DFT results

Task: estimate the DFT (r2SCAN) result for polar orthorhombic zirconium oxide.
Answer: a-axis length 5.287 Å, length of lattice vector b 5.073 Å, c 5.098 Å, mass per unit volume 5.986 g cm⁻³, average nearest-neighbor distance 2.068 Å and shortest O–neighbor distance in the first coordination shell 2.038 Å
Experiment gives it a = 5.26, b = 5.068, c = 5.077 Å (diffraction, on the paper's own axes). Experiment gives ZrO2 (baddeleyite, P21/c) a density of 5.89 g/cm³ (specific gravity).

Task: estimate the DFT (PBEsol) result for tetragonal CaIrNiP<sub>2</sub> (I-4m2).
Answer: a-axis length 3.941 Å, c 9.521 Å, mass per unit volume 7.926 g cm⁻³ and average nearest-neighbor distance 2.441 Å

Task: estimate the DFT (r2SCAN) result for tetragonal Co<sub>2</sub>HfSi<sub>2</sub> (I4/mmm) (+1% (110) biaxial strain).
Answer: a-axis length 3.707 Å, c 9.650 Å, mass per unit volume 8.831 g cm⁻³, average nearest-neighbor distance 2.354 Å, shortest Hf–neighbor distance in the first coordination shell 2.854 Å and maximum first-shell Hf–neighbour separation r<sub>max</sub> 3.042 Å

Task: estimate the DFT (r2SCAN) result for rhombohedral Al<sub>2</sub>B<sub>2</sub>CaO<sub>7</sub> (R32) (P = 4 GPa).
Answer: a-axis length 4.751 Å, c 23.28 Å, mass per unit volume 2.492 g cm⁻³, average nearest-neighbor distance 1.521 Å, shortest Ca–neighbor distance in the first coordination shell 2.342 Å and maximum first-shell Ca–neighbour separation r<sub>max</sub> 2.342 Å

Q: What does DFT (r2SCAN) give for tetragonal hafnium monosulfide (I4<sub>1</sub>md) (-2% (001) biaxial strain)?
A: The a-axis length is 3.330 Å, the c is 12.03 Å, the mass per unit volume is 10.48 g cm⁻³, the average nearest-neighbor distance is 2.567 Å, the shortest Hf–neighbor distance in the first coordination shell is 2.567 Å and the maximum first-shell Hf–neighbour separation r<sub>max</sub> is 2.592 Å.

Task: estimate the r2SCAN+D3(BJ) result for trigonal HfTe<sub>6</sub>Ti<sub>2</sub> (P-31m) (-3% (0001) biaxial strain).
Answer: a-axis length 6.469 Å, c 6.794 Å, mass per unit volume 7.013 g cm⁻³, average nearest-neighbor distance 2.770 Å, shortest Hf–neighbor distance in the first coordination shell 2.827 Å and maximum first-shell Hf–neighbour separation r<sub>max</sub> 2.827 Å

Q: What does DFT (PBEsol) give for orthorhombic CoN<sub>2</sub>Ti<sub>4</sub>Zn (Amm2) (+2.4% (010) biaxial strain)?
A: The a-axis length is 4.242 Å, the length of lattice vector b is 2.889 Å, the c is 15.87 Å, the mass per unit volume is 5.871 g cm⁻³, the average nearest-neighbor distance is 2.161 Å and the shortest Ti–neighbor distance in the first coordination shell is 2.019 Å.

Task: estimate the DFT (r2SCAN) result for CaAl2Te4 (P4/nbm) (+0.5% biaxial strain in the (001) plane).
Answer: a-axis length 8.201 Å, c 6.720 Å, mass per unit volume 4.442 g cm⁻³, average nearest-neighbor distance 2.744 Å, shortest Al–neighbor distance in the first coordination shell 2.621 Å and maximum first-shell Al–neighbour separation r<sub>max</sub> 2.650 Å

Task: estimate the DFT (r2SCAN) result for B3 magnesium selenide (+2.4% (111) biaxial strain).
Answer: a-axis length 5.999 Å, mass per unit volume 3.181 g cm⁻³, average nearest-neighbor distance 2.577 Å, shortest Mg–neighbor distance in the first coordination shell 2.577 Å, maximum first-shell Mg–neighbour separation r<sub>max</sub> 2.605 Å and out-of-plane strain ε<sub>⊥</sub> for the (111) orientation -1.805 %
When unstrained MgSe (rock salt, Fm-3m) is measured, the density is 4.21 g/cm³.

Task: estimate the hybrid DFT (HSE06) result for rhombohedral Au<sub>3</sub>NbSe<sub>3</sub>Te (R3m).
Answer: a-axis length 8.807 Å, c 10.36 Å, mass per unit volume 7.506 g cm⁻³, average nearest-neighbor distance 2.544 Å and average distance between Se and its 4 nearest neighbours 2.574 Å

Q: What does DFT (r2SCAN) give for tetragonal CdF<sub>2</sub>I<sub>2</sub>Rb<sub>2</sub> (I4/mmm) (-1.5% (001) biaxial strain)?
A: The a-axis length is 4.743 Å, the c is 17.54 Å, the mass per unit volume is 4.840 g cm⁻³, the average nearest-neighbor distance is 2.693 Å, the shortest Rb–neighbor distance in the first coordination shell is 2.990 Å and the maximum first-shell Rb–neighbour separation r<sub>max</sub> is 2.990 Å.

Q: What does DFT (r2SCAN) give for 2H-carborundum (P6<sub>3</sub>mc) (under uniaxial strain of -3% in the [0001] direction)?
A: The a-axis length is 3.083 Å, the c is 4.896 Å, the mass per unit volume is 3.305 g cm⁻³, the average nearest-neighbor distance is 1.859 Å, the shortest C–neighbor distance in the first coordination shell is 1.859 Å and the maximum first-shell C–neighbour separation r<sub>max</sub> is 1.875 Å.
Measurements on unstrained SiC (2H (wurtzite), P63mc) find a = 3.08, c = 5.05 Å. Measurements on unstrained SiC (2H wurtzite, P63mc) find a density of 3.2 g/cm³ (single crystal, X-ray density, X-ray diffraction).

Q: What does DFT (r2SCAN) give for trigonal Al<sub>2</sub>BaGa<sub>2</sub>O<sub>8</sub>Sr (P-3)?
A: The a-axis length is 5.324 Å, the c is 8.015 Å, the mass per unit volume is 4.612 g cm⁻³, the average nearest-neighbor distance is 1.909 Å, the shortest O–neighbor distance in the first coordination shell is 1.741 Å and the maximum first-shell O–neighbour separation r<sub>max</sub> is 1.842 Å.

Task: estimate the DFT (r2SCAN) result for CrB-type vanadium monoboride (Cmcm) (under uniaxial strain of -2.4% in the [010] direction).
Answer: a-axis length 3.047 Å, length of lattice vector b 7.813 Å, c 2.962 Å, mass per unit volume 5.817 g cm⁻³, average nearest-neighbor distance 2.003 Å and shortest V–neighbor distance in the first coordination shell 2.223 Å
In the lab, VB (Cmcm) shows a = 3.06, b = 8.048, c = 2.972 Å (on the paper's own axes). In the lab, unstrained VB (Cmcm) shows a density of 5.6 g/cm³ (specific gravity).

Task: estimate the r2SCAN+D3(BJ) result for 1T-vanadium(IV) sulfide (P-3m1) (under uniaxial strain of +1.2% in the [11-20] direction).
Answer: a-axis length 3.252 Å, c 5.682 Å, mass per unit volume 3.646 g cm⁻³, average nearest-neighbor distance 2.348 Å, shortest V–neighbor distance in the first coordination shell 2.348 Å and maximum first-shell V–neighbour separation r<sub>max</sub> 2.360 Å
Experiment gives unstrained VS2 (P-3m1) a = 3.23 Å.

Task: estimate the hybrid DFT (HSE06) result for orthorhombic Al<sub>2</sub>BiLaO<sub>6</sub> (Imm2).
Answer: a-axis length 5.365 Å, length of lattice vector b 7.522 Å, c 5.417 Å, mass per unit volume 7.564 g cm⁻³, average nearest-neighbor distance 1.976 Å and shortest Bi–neighbor distance in the first coordination shell 2.342 Å

Task: estimate the hybrid DFT (HSE06) result for tetragonal B<sub>7</sub>NP<sub>6</sub> (I-4m2).
Answer: a-axis length 3.117 Å, c 30.76 Å, mass per unit volume 3.061 g cm⁻³, average nearest-neighbor distance 1.896 Å, shortest P–neighbor distance in the first coordination shell 1.928 Å and maximum first-shell P–neighbour separation r<sub>max</sub> 1.936 Å

Task: estimate the DFT (r2SCAN) result for monoclinic Ge<sub>2</sub>Si<sub>2</sub>Sn (Cm).
Answer: a-axis length 13.48 Å, length of lattice vector b 4.062 Å, c 9.954 Å, mass per unit volume 4.472 g cm⁻³, average nearest-neighbor distance 2.438 Å and angle between the a and c axes of the conventional cell 119.3 °

Q: What does r2SCAN+D3(BJ) give for Sn2S3Se (P-1) (-0.8% biaxial strain in the (100) plane)?
A: The a-axis length is 6.517 Å, the length of lattice vector b is 7.339 Å, the c is 7.340 Å, the mass per unit volume is 4.772 g cm⁻³, the average nearest-neighbor distance is 2.584 Å and the shortest Se–neighbor distance in the first coordination shell is 2.675 Å.

Task: estimate the hybrid DFT (HSE06) result for monoclinic Cd<sub>4</sub>Hg<sub>2</sub>S<sub>3</sub>Se<sub>2</sub>Te (C2).
Answer: a-axis length 6.105 Å, length of lattice vector b 18.21 Å, c 6.105 Å, mass per unit volume 6.030 g cm⁻³, average nearest-neighbor distance 2.600 Å and angle between the a and c axes of the conventional cell 90.04 °

Task: estimate the DFT (PBEsol) result for WNi4 (I4/m).
Answer: a-axis length 5.668 Å, c 3.509 Å, mass per unit volume 12.33 g cm⁻³, average nearest-neighbor distance 2.503 Å and average distance between W and its 12 nearest neighbours 2.520 Å
Experiment gives it a = 5.73, c = 3.553 Å (tetragonal b.c., ordered, X-ray diffraction).

Task: estimate the DFT (r2SCAN) result for Ag2CdPbO4 (I-42m).
Answer: a-axis length 4.986 Å, c 10.94 Å, mass per unit volume 7.317 g cm⁻³, average nearest-neighbor distance 2.165 Å and average distance between Ag and its 4 nearest neighbours 2.326 Å

Q: What does DFT (r2SCAN) give for tetragonal AgBa<sub>2</sub>CuF<sub>2</sub>Te<sub>2</sub> (P-4m2) (P = 3 GPa)?
A: The a-axis length is 4.454 Å, the c is 9.191 Å, the mass per unit volume is 6.734 g cm⁻³, the average nearest-neighbor distance is 2.697 Å, the shortest Cu–neighbor distance in the first coordination shell is 2.761 Å and the maximum first-shell Cu–neighbour separation r<sub>max</sub> is 2.761 Å.

Task: estimate the r2SCAN+rVV10 result for trigonal MoSe<sub>3</sub>TeZr (P3m1).
Answer: a-axis length 3.563 Å, c 13.21 Å, mass per unit volume 6.306 g cm⁻³, average nearest-neighbor distance 2.652 Å, shortest Zr–neighbor distance in the first coordination shell 2.672 Å and maximum first-shell Zr–neighbour separation r<sub>max</sub> 2.679 Å

Q: What does HSE06+D3 give for monoclinic SSeSi (C2/m) (-4.5% (001) biaxial strain)?
A: The a-axis length is 11.29 Å, the length of lattice vector b is 5.438 Å, the mass per unit volume is 2.972 g cm⁻³, the average nearest-neighbor distance is 2.161 Å, the shortest S–neighbor distance in the first coordination shell is 2.116 Å and the maximum first-shell S–neighbour separation r<sub>max</sub> is 2.116 Å.
In experiments on unstrained SSeSi (phase not stated), the density is 2.67 g/cm³ (orthorhombic, shock-synthesised, X-ray density).

Q: What does DFT (r2SCAN) give for InAl4N5 (R-3m) (at 4 GPa)?
A: The a-axis length is 2.926 Å, the c is 36.23 Å, the mass per unit volume is 5.428 g cm⁻³, the average nearest-neighbor distance is 2.054 Å, the shortest N–neighbor distance in the first coordination shell is 2.018 Å and the maximum first-shell N–neighbour separation r<sub>max</sub> is 2.241 Å.

Q: What does DFT (r2SCAN) give for delafossite copper(I) aluminate (R-3m) (+1.5% (10-10) biaxial strain)?
A: The a-axis length is 2.837 Å, the c is 17.23 Å, the mass per unit volume is 5.026 g cm⁻³, the average nearest-neighbor distance is 1.896 Å, the shortest O–neighbor distance in the first coordination shell is 1.895 Å and the maximum first-shell O–neighbour separation r<sub>max</sub> is 1.923 Å.
As measured, unstrained CuAlO2 (R-3m) has a = 2.856, c = 16.94 Å (295 K, powder X-ray diffraction). As measured, unstrained CuAlO2 (delafossite, R-3m) has a density of 5.06 g/cm³.

Q: What does DFT (r2SCAN) give for orthorhombic GeO<sub>4</sub>Si (Cmmm) (P = 4 GPa)?
A: The a-axis length is 6.015 Å, the length of lattice vector b is 6.077 Å, the c is 2.768 Å, the mass per unit volume is 5.407 g cm⁻³, the average nearest-neighbor distance is 1.795 Å and the shortest Ge–neighbor distance in the first coordination shell is 1.849 Å.

Task: estimate the DFT (r2SCAN) result for pyrite-type plumbic oxide (Pa-3).
Answer: a-axis length 5.377 Å, mass per unit volume 10.22 g cm⁻³ and average nearest-neighbor distance 2.196 Å
In the lab, PbO2 (plattnerite, P42/mnm) shows a density of 9.64 g/cm³.

Q: What does hybrid DFT (HSE06) give for trigonal lithium indium ditelluride (P-3m1)?
A: The a-axis length is 4.231 Å, the c is 6.942 Å, the mass per unit volume is 5.815 g cm⁻³, the average nearest-neighbor distance is 2.988 Å, the shortest In–neighbor distance in the first coordination shell is 2.980 Å and the maximum first-shell In–neighbour separation r<sub>max</sub> is 2.980 Å.
Experimentally, LiInTe2 (tetragonal, I-42d) has a density of 4.87 g/cm³.

Task: estimate the DFT (r2SCAN) result for orthorhombic Mg<sub>7</sub>O<sub>8</sub>Zn (Pmmm).
Answer: a-axis length 2.975 Å, length of lattice vector b 5.947 Å, c 8.409 Å, mass per unit volume 4.057 g cm⁻³ and average nearest-neighbor distance 2.095 Å

Q: What does DFT (r2SCAN) give for orthorhombic C<sub>2</sub>CoY (Amm2)?
A: The a-axis length is 3.578 Å, the length of lattice vector b is 4.478 Å, the c is 5.965 Å, the mass per unit volume is 5.972 g cm⁻³ and the average nearest-neighbor distance is 1.828 Å.
In the lab, it shows a = 3.54, b = 4.52, c = 6.03 Å (on the paper's own axes).